{"compound": "BeP2 (beryllium diphosphide)", "space_group": "P2_1/c, no. 14", "system": "(001) surface plane, 3.4 Å thick film", "method": "HSEsol", "computed smallest direct gap [eV]": 1.456}
{"compound": "InAl3As2Sb2", "space_group": "P3m1, no. 156", "method": "HSE03", "computed smallest direct gap [eV]": 0.266}
{"compound": "4H-gallium selenide", "system": "atomically thin sheet, thickness 1 layer", "method": "r2SCAN+rVV10", "computed smallest direct gap [eV]": 2.646, "lab value": "GaSe (P63mc): band gap 2.3 eV (film, 3 layers, 77 K, scanning tunnelling spectroscopy)"}
{"compound": "ZnTiO3 (zinc metatitanate)", "space_group": "Cmc2_1, no. 36", "method": "r2SCAN", "computed smallest direct gap [eV]": 2.871, "lab value": "ZnTiO3 (R-3): band gap 3.1 eV"}
{"compound": "Mg4ZnSe5", "space_group": "R3m, no. 160", "method": "N12-SX", "computed smallest direct gap [eV]": 3.112, "reciprocal of the direction-averaged inverse hole effective mass [mₑ]": 0.537}
{"compound": "LuScS2Br2", "space_group": "Pmm2, no. 25", "method": "HSE06+D3(BJ)", "computed smallest direct gap [eV]": 3.315, "reciprocal of the direction-averaged inverse hole effective mass [mₑ]": 0.592}
{"compound": "Fr2Se", "space_group": "Fm-3m", "system": "(110) surface, 6.0 Å film", "method": "PBEsol", "computed smallest direct gap [eV]": 1.350}
{"compound": "GaSF", "space_group": "Pnnm, no. 58", "system": "atomically thin sheet, 4-layer slab", "method": "HSE06+D3", "computed smallest direct gap [eV]": 4.779}
{"compound": "InAlBSb3(010) surface", "space_group": "Imm2, no. 44", "system": "8.3 Å thick film", "method": "HSE06", "remark": "doubtful", "computed smallest direct gap [eV]": 0.501}
{"compound": "GaAl2P3", "space_group": "P31m, no. 157", "method": "optB88-vdW", "computed smallest direct gap [eV]": 1.940}
{"compound": "InSeO3F", "space_group": "P-1, no. 2", "method": "r2SCAN", "computed smallest direct gap [eV]": 4.323}
{"compound": "CaP4", "space_group": "P21/c", "system": "(010) surface, 12.9 Å film", "method": "HISS", "computed smallest direct gap [eV]": 1.757}
{"compound": "ZrSe2Cl2", "space_group": "C2/m, no. 12", "system": "atomically thin sheet, 2-layer slab", "method": "HSE12", "computed smallest direct gap [eV]": 2.555}
{"compound": "BaSrBiAt(11-20) surface", "space_group": "R3m, no. 160", "system": "7.5 Å thick film", "method": "HSE06", "computed smallest direct gap [eV]": 0.856}
{"compound": "Ga2TeS", "space_group": "P6_3mc, no. 186", "method": "GW (G₀W₀@r2SCAN)", "computed smallest direct gap [eV]": 1.701}
{"compound": "HfZrO4 (HZO)", "space_group": "I4_1/amd, no. 141", "system": "(110) surface plane, 3.6 Å thick film", "method": "HSE06", "computed smallest direct gap [eV]": 5.134}
{"compound": "SbTeBr", "space_group": "P3m1, no. 156", "method": "HSE06+D3(BJ)", "computed smallest direct gap [eV]": 1.250, "reciprocal of the direction-averaged inverse hole effective mass [mₑ]": 0.808}
{"compound": "SnF3(001) surface", "space_group": "Fm-3m, no. 225", "system": "13.0 Å thick film", "method": "HSEsol", "computed smallest direct gap [eV]": 4.502}
{"compound": "Bi2In3SbTe9", "space_group": "Cm", "system": "sheet, 1 layer", "method": "rVV10", "computed smallest direct gap [eV]": 0.533}
{"compound": "Nb2Co2GaSb", "space_group": "I-42d, no. 122", "method": "LDA", "computed smallest direct gap [eV]": 0.685}
{"compound": "K2Ni3Se4", "space_group": "Fddd, no. 70", "method": "HISS", "computed smallest direct gap [eV]": 2.341}
{"compound": "Ba2SrS3", "space_group": "P-3m1", "system": "(10-10) surface, 7.6 Å film", "method": "HSEsol", "computed smallest direct gap [eV]": 3.171}
{"compound": "KNaPdS2", "space_group": "Cmc21", "system": "(010) surface, 5.5 Å film", "method": "HSE06", "computed smallest direct gap [eV]": 2.493}
{"compound": "K2NiF4-type dicalcium silicate(100) surface", "system": "8.9 Å thick film", "method": "r2SCAN+D3(BJ)", "computed smallest direct gap [eV]": 3.736}
{"compound": "RbCl2F(110) surface", "space_group": "P4/mmm, no. 123", "system": "16.8 Å thick film", "method": "HSE06", "computed smallest direct gap [eV]": 4.236}
{"compound": "InSb5Se4Te5", "space_group": "Cm, no. 8", "method": "HSE06+D3", "computed smallest direct gap [eV]": 0.728}
{"compound": "CuSe2Cl", "space_group": "P2_1/c, no. 14", "system": "atomically thin sheet, 2-layer slab", "method": "LDA", "computed smallest direct gap [eV]": 0.787, "lab value": "bulk CuSe2Cl (P21/c): band gap 1.45 eV"}
{"compound": "Ge2Sb2SeTe4(010) surface", "space_group": "Cm, no. 8", "system": "8.9 Å thick film", "method": "HSE06", "computed smallest direct gap [eV]": 0.530, "lab value": "Ge2Sb2SeTe4 (alloy, R-3m): band gap 0.59 eV (film, FTIR reflectance and ellipsometry)"}
{"compound": "YTaIr2Sb2(100) surface", "space_group": "Pmn2_1, no. 31", "system": "11.2 Å thick film", "method": "HSE06", "computed smallest direct gap [eV]": 0.447}
{"compound": "KCaBrI2(100) surface", "space_group": "P2_1/m, no. 11", "system": "17.5 Å thick film", "method": "BLYP", "computed smallest direct gap [eV]": 3.970}
{"compound": "MgCdZnTe3(010) surface", "space_group": "Imm2, no. 44", "system": "6.7 Å thick film", "method": "r2SCAN+rVV10", "computed smallest direct gap [eV]": 2.175}
{"compound": "RbLi2YCl6(11-20) surface", "space_group": "R-3, no. 148", "system": "13.0 Å thick film", "method": "HSE06", "computed smallest direct gap [eV]": 6.118}